## bcc V
MEAM (force field) results
volume: 13.9 Å³/atom
experiment: volume 13.88 Å³/atom (diffraction)

## PdCo3SiGe3 (Cm), -1.6% biaxial strain in the (100) plane
HSE06 results
density of states within about 0.2 eV of the Fermi level: 0.256 states/eV per atom
energy relative to the unstrained cell: 4.904 meV/atom
mean in-plane stress, positive in tension: -3.821 GPa

## lithium niobate-type MgTiO3
LDA results
remark: doubtful
mean electron mass: 1.88 m_e

## GeHfS2Te2 (P-3m1)
vdW-DF-C09 results
energy of formation: -0.63 eV/atom

## Ge7C (Pmm2)
PET-OMat-S (machine-learned potential) results
energy of formation: 0.26 eV/atom

## TiWRu3Co3 (P-4m2), biaxial ε∥ = -1%, (100) plane
PBEsol results
volume: 12.4 Å³/atom

## MnAl6Sn2 (P-62m)
LDA results
density of states within about 0.2 eV of the Fermi level: 0.293 states/eV per atom
spin polarisation near the Fermi level: -0.51 %
largest spin moment on one atom: 0.684 μB

## MgB2O4 (I4/m)
r2SCAN results
volume: 9.4 Å³/atom